Computed values

Q: What does revPBE+D3 give for α-Fe?
A: The average volume per atom is 11.0 Å³/atom.
Experiment gives it a volume of 11.77 Å³/atom (300 K, diffraction).

Q: What does AM05 give for CaSiN₂ (space group Pbca)?
A: The average volume per atom is 12.0 Å³/atom.
Measurements on CaSiN2 (Pbca) find a volume of 12.11 Å³/atom (150 K, diffraction).

Task: estimate the PET-MAD (a learned potential that was trained on r2SCAN), at its own relaxed structure and not DFT's result for YAu₂ (space group I4/mmm).
Answer: average volume per atom 21.0 Å³/atom

Q: What does vdW-DF-cx give for Tl3PS4 (space group Pnma)?
A: The average volume per atom is 26.1 Å³/atom.
Measurements on it find a volume of 26.53 Å³/atom (diffraction).

Q: What does PBE+D3 give for A15 Mo₃Ga?
A: The average volume per atom is 14.8 Å³/atom.
Experiment gives it a volume of 15.06 Å³/atom (30 K, diffraction).

Task: estimate the HSE06+D3 result for PbHfO₃ (space group Pbam).
Answer: average volume per atom 13.8 Å³/atom
Experiment gives PbHfO3 (Pbam) a volume of 13.97 Å³/atom (diffraction).

Q: What does PBE+U give for NiCO₃ (space group R-3c)?
A: The average volume per atom is 9.5 Å³/atom.
Experiment gives it a volume of 9.05 Å³/atom (diffraction).

Q: What does r2SCAN give for RhSn2 (space group I4/mcm)?
A: The average volume per atom is 19.8 Å³/atom.
Measurements on it find a volume of 19.37 Å³/atom (diffraction).

Task: estimate the SCAN result for KZn4(BO3)3 (space group P2/c).
Answer: average volume per atom 12.5 Å³/atom
Experimentally, it has a volume of 12.70 Å³/atom (diffraction).

Q: What does SCAN give for Pb3BiV3O12 (space group Cc)?
A: The average volume per atom is 16.4 Å³/atom.

Task: estimate the SCAN result for α-Li2IrO3 (space group C2/m).
Answer: average volume per atom 8.9 Å³/atom

Task: estimate the r2SCAN+D4 result for β-LiAl (space group Fd-3m).
Answer: average volume per atom 15.8 Å³/atom